Computed values

Within vdW-DF-cx, epsilon-cobalt monosilicide is found to have a bulk modulus B of 234 GPa. Experimentally, CoSi (P213) has a bulk modulus of 207 GPa. Within PET-OMAD, Reuss's bound at 300 K, on a structure that the potential relaxed and DFT didn't, ZrSiS in P4/nmm is found to have a bulk modulus B of 127 GPa. In experiments on ZrSiS (P4/nmm), the bulk modulus is 141 GPa (tetragonal PbFCl-type, high-pressure synchrotron XRD). tetragonal zircon BiVO4 in I41/amd was studied in r²SCAN+rVV10, where its bulk modulus B equals 130 GPa. When BiVO4 (C2/c) is measured, the bulk modulus is 150 GPa. Within AM05, ZB indium monoarsenide is found to have a bulk modulus B of 53 GPa. In the lab, it shows a bulk modulus of 57.9 GPa (from measured elastic constants). Within vdW-DF-cx, B1 potassium bromide is found to have a bulk modulus B of 14 GPa. Experimentally, it has a bulk modulus of 15.4 GPa (298 K, compressibility). Within vdW-DF3-opt2, PbAlO(BO3) in Pnma is found to have a bulk modulus B of 86 GPa. Within MS2, rock-salt lead monotelluride in Fm-3m, no. 225 is found to have a bulk modulus B of 43 GPa. Experimentally, PbTe (Fm-3m) has a bulk modulus of 41 GPa (cubic, 293 K, polycrystal average from single-crystal data). Within revPBE+D3, the silver gold telluride AgAuTe<sub>4</sub> in P2/c, no. 13 is found to have a bulk modulus B of 32 GPa. When it is measured, the bulk modulus is 41.1 GPa (low-pressure monoclinic P2/c, single crystal, 300 K, high-pressure XRD). MAX-phase Ti<sub>2</sub>GaN was studied in HSE06, where its bulk modulus B equals 179 GPa. Measurements on it find a bulk modulus of 189 GPa (hexagonal, fit to compression data up to about 50 GPa). O'3-NaNiO2 in C2/m was studied in vdW-DF3-opt2, where its bulk modulus B equals 121 GPa. As measured, it has a bulk modulus of 119.6 GPa (monoclinic Jahn-Teller distorted layered, 290 K, high-pressure neutron powder diffraction). Within LDA, gray tin (elemental tin) is found to have a bulk modulus B of 45 GPa. When it is measured, the bulk modulus is 43 GPa (diamond cubic (alpha)). alpha-diiron trioxide in R-3c, no. 167 was studied in revPBE+D3, where its bulk modulus B equals 172 GPa. Measurements on Fe2O3 (R-3c) find a bulk modulus of 225 GPa (corundum type (alpha), single crystal, single-crystal XRD compression).